Simulation summary

Cu2ZnI4 in P-42m by revTPSS (remark: doubtful) -> average electron effective mass 0.24 m_0
B2 ZrRu in Pm-3m by r²SCAN -> density of states within about 0.4 eV of the Fermi energy 0.319 states/eV per atom, highest Γ-point phonon frequency of the simulation cell 226.0 1/cm
LiAlI4 in I-4 by GGA-PBEsol (remark: doubtful) -> average electron effective mass 0.81 m_0
Si2Ge3C in Imm2, +1.5% shear, axes [010] and [100] by r²SCAN -> calculated E_g 0.00 eV
Sr3Sc4O9 in R3 by HSE -> calculated minimum direct band gap 5.120 eV
TiAgAl in P63/mmc by EAM (force field) (remark: doubtful: it relaxed to a cell whose proportions differ from the given one's by over 8%) -> bulk modulus B 97 GPa
CsLiSeO4 in F-43m by r2SCAN+D4 -> average electron effective mass 0.63 m_0
TaNi2Si2 in I4/mmm by LDA -> lowest optical phonon frequency at Γ (imaginary shown as negative) 137.6 1/cm
Ba4S3O in C2/m by GGA-PBEsol -> m_h* (harmonic average over directions) 0.526 m_0, G_H 18.69 GPa, Young's modulus (Voigt–Reuss–Hill average) 49.51 GPa, Poisson's ratio (Voigt–Reuss–Hill average) 0.325, polycrystalline P-wave velocity 3.838 km s⁻¹
MgCd3Zn2O6 in P3m1 by r²SCAN -> average electron effective mass 0.16 m_0
Ba2AgAuAs2 in P-6m2 by HSE -> average volume per atom 27.7 A^3/atom
VCrRu2 in P4/mmm by BLYP -> density of states within about 0.4 eV of the Fermi energy 1.319 states/eV per atom, spin polarization around the Fermi energy 50.23 %, maximum site-projected spin moment 2.387 μ_B
Mn3Ge in P63/mmc by AM05 -> density of states within about 0.2 eV of the Fermi energy 1.333 states/eV per atom, spin polarization around the Fermi energy 52.95 %, maximum site-projected spin moment 1.430 μ_B; vs observed: ordered moment = 2.2 μB (for Mn, give or take 0.1, at 10 K, by polarised neutron diffraction, on a single crystal)
LaPt in Cmcm by HISS -> density of states within about 0.2 eV of the Fermi energy 0.576 states/eV per atom, mean magnitude of the group velocity on the Fermi surface 6.570 10⁵ m/s
ZrNbGa4 in F-43m by LDA -> E_form -0.39 eV atom⁻¹
Mg3S2Se in Immm by PET-OMAD-S (machine-learned potential) -> orientation-averaged phonon thermal conductivity at 300 K 6.455 W/(m K), average lattice thermal conductivity of the isotopically pure crystal at 300 K 6.578 W/(m K)